Formula  Space group  System  Theory  Theoretical smallest direct gap [eV]  observed
ordered CdSe₀.₁₂₅Te₀.₈₇₅  #115  -  evGW0@PBEsol  1.147  -
LiO  P42/mnm  at 3 GPa  HSE06  5.870  LiO (P63/mmc) at ambient pressure: optical gap 3.0 eV (powder, 295 K, UV/Vis diffuse reflectance)
SrPdTe  #216  lattice fixed to that of CaPdTe  GW (G₀W₀@r2SCAN)  1.163  -
In2Ga3AlP6  P-4m2  -  r2SCAN  1.638  -
GaAl₂As₃  #119  lattice fixed to that of GaAl₂P₃  WC  1.411  -
B1 cadmium sulfide  -  -  HSE06  2.775  CdS (P63mc): band gap 2.42 eV (bulk)
Na₂ZnSnCl₆  #146  -  optB88-vdW  3.126  -
ScPdAs  #216  -  EV93  0.883  -